Computed values

Formula  Symmetry  System  measured  Theory  Remark  Result
CoNb2  I4/mcm  -3% biaxial strain in the (110) plane  -  r2SCAN  -  unit-cell parameter a 6.106 Å; unit-cell edge length c 4.850 Å; D_calc 9.011 g cm⁻³; avg. NN distance rNN 2.538 Å; minimum first-shell distance around Nb 2.545 Å; maximum first-shell bond length around niobium 3.325 Å
AgAuMg2  P4/mmm  -  -  PBEsol  -  electrical resistivity at 300 K 5.0 μΩ·cm
Rh2MgCaN2  P4/mmm  -  -  MS-PBEl  -  electronic DOS in a window of about ±0.4 eV centered on the Fermi energy 0.478 states/eV per atom
CuNi  I4_1/amd  -  -  r2SCAN  -  formation enthalpy 0.07 eV/atom
Nb2Ta2CN  P-3m1  -  -  r²SCAN+SOC  -  electronic DOS in a window of about ±0.2 eV centered on the Fermi energy 0.365 states/eV per atom
rubidium hexachlorohafnate (Rb2HfCl6)  R-3  -  -  r2SCAN  -  average volume per atom 29.4 A^3/atom
Ag2TeBr6  R-3  on the lattice of Ag2TeCl6  -  HSE12  -  theoretical energy band gap 2.81 eV
ordered CsK1.5Na0.5H2F  C2  +1% biaxial strain in the (001) plane  -  PET-OMAD-S (machine-learned potential)  -  average volume per atom 23.0 A^3/atom
Tl3SbS3  R3m  -  -  PBEsol  -  formation enthalpy -0.33 eV/atom
MgB2C2  I4/mcm  -  -  PBEsol  doubtful: the cell is unstable against strain in DFT  elastic stiffness coefficient c11 271.1 GPa; elastic stiffness coefficient c12 529.7 GPa; elastic stiffness coefficient c13 -3.79 GPa; elastic stiffness coefficient c33 158.3 GPa; elastic stiffness coefficient c44 25.40 GPa
HfGe2  Cmcm  -0.75% biaxial strain in the (001) plane  unstrained HfGe2 (Cmcm): volume 18.03 Å³/atom (diffraction)  HSE06  -  average volume per atom 17.6 A^3/atom
ordered Ba1.5Sr0.5ZnS3  Cm  -  -  r2SCAN  -  average volume per atom 26.9 A^3/atom